First-principles data

Compound, Symmetry, Method, Mean atomic volume [A^3/atom], measured
3R-MoTe2, R3m, rev-vdW-DF2, 25.7, MoTe2 (P63/mmc): volume = 24.96 Å³/atom (diffraction)
monoclinic ZrTiN2, C2/m, DFT (r2SCAN), 10.9, -